[PET-MAD-S 1.6 (machine-learned potential)] zinc monoselenide (space group P6₃mc), cell parameters taken from ZnS: arithmetic mean of the Voigt and Reuss shear moduli = 25.31 GPa, modulus of elasticity (Hill average) = 70.89 GPa, C11 = 152.7 GPa, C12 = 103.9 GPa, C13 = 94.26 GPa, C33 = 182.8 GPa [measured: unstrained ZnSe (F-43m): shear modulus = 29.1 GPa, Young's modulus = 70.3 GPa]
[DFT (PBE)] CrW₄ (space group R-3m), under biaxial strain of -2% in the (11-20) plane: calculated bandgap = 0.0 eV
[r2SCAN meta-GGA] SbAlPAs (space group P3m1): calculated bandgap = 0.0 eV
[r2SCAN meta-GGA] BaCr2V2O8 (space group P1): net magnetic moment μ = 0.6 Bohr magnetons per atom
[DFT (PBE)] SnGeHf₂O₈ (space group Cmm2), at p = 2 GPa: cell length a = 6.708 Å, cell length b = 6.718 Å, lattice parameter c = 6.329 Å, mass per unit volume = 7.876 g/cm^3, average nearest-neighbor distance = 1.996 Å, smallest first-neighbour distance of germanium = 1.940 Å
[DFT (PBE)] Mn₂CoFe (space group F-43m), ε_biax = +2% in the (111) plane, all other strains zero: density of states within about 0.2 eV of the Fermi energy = 0.980 states/eV per atom, mean magnitude of the group velocity on the Fermi surface = 1.685 10⁵ m/s, DOS spin polarization near EF = 69.62 %, maximum local spin moment = 2.679 μB, strain energy per atom = 12.27 meV per atom, mean biaxial stress (tension positive) = 8.221 GPa
[r2SCAN meta-GGA] GaBP₂ (space group R3m): electron band mass = 0.31 m0
[DFT-LDA] 4H-carborundum, under biaxial strain of -0.75% in the (0001) plane: cell volume per atom = 10 Å^3/atom [measured: unstrained SiC (24-layer polytype, R3m): volume = 10.37 Å³/atom (diffraction)]
[PET-OMat-S (machine-learned potential)] SnGeSb4Se8 (space group Cm) (remark: without LO-TO splitting): highest phonon wavenumber at q = 0 (without LO–TO splitting) = 205 cm⁻¹
[RPBE] HgCdS₂ (space group P3m1), P3m1 configuration, 17% heteroatomic pairs: energy per atom referenced to the P3m1-ordered phase with 33% unlike pairs = -0.799 meV per atom
[HSE06 hybrid DFT] silver tantalate (space group R-3c), uniaxial [0001] strain of +0.75%: calculated bandgap = 3.2 eV
[PET-OMAD-S+D3(BJ) (machine-learned potential)] boron nitride, two-dimensional crystal: lowest Γ-point phonon frequency excluding acoustic modes (imaginary reported as negative) = 763.3 cm⁻¹
[SevenNet-0 (machine-learned potential)] InEu₃O (space group Pm-3m): cell volume per atom = 26 Å^3/atom
[DFT-LDA] tricesium bismuthide (space group Fm-3m): cell volume per atom = 45 Å^3/atom
[r2SCAN meta-GGA] Pd₄GeSi₃ (space group R3): ΔEf = -0.3 eV/atom
[HSEsol] β-CrPO4 (space group Cmcm) (remark: not the ground state): net magnetic moment μ = 0.5 Bohr magnetons per atom
[MACE-MPA-0+D3(BJ) (machine-learned potential)] Ga₃YO₆ (space group R3): ΔEf = -2.4 eV/atom
[DFT (PBE)] Bi₂AlGa (space group P-4m2), uniaxial [001] strain of -1%: lowest Γ-point phonon frequency excluding acoustic modes (imaginary reported as negative) = 34.19 cm⁻¹
[DFT (PBE)] diarsenic triselenide, two-dimensional crystal, uniaxially strained by -1.6% along a shortest lattice vector: electron affinity (EA) = 3.4 eV
[DFT (PBEsol)] CaPbTi2O6 (space group Pmm2): lowest Γ-point phonon frequency excluding acoustic modes (imaginary reported as negative) = 81.21 cm⁻¹
[MACE-MPA-0 (machine-learned potential)] orthorhombic lanthanum orthotantalate: ΔEf = -3.4 eV/atom
[HSE03] wurtzite AlP (space group P63mc): calculated bandgap = 2.5 eV [measured: AlP (F-43m): band gap = 2.52 eV (0 K, indirect)]
[DFT (PBE)] FeCo2Ni (space group P4/mmm), on the lattice of FePt2Ni (remark: doubtful): density of states within about 0.2 eV of the Fermi energy = 1.202 states/eV per atom, mean magnitude of the group velocity on the Fermi surface = 2.632 10⁵ m/s
[DFT (PBE)] rutile VO2 (space group P42/mnm): density of states within about 0.2 eV of the Fermi energy = 0.896 states/eV per atom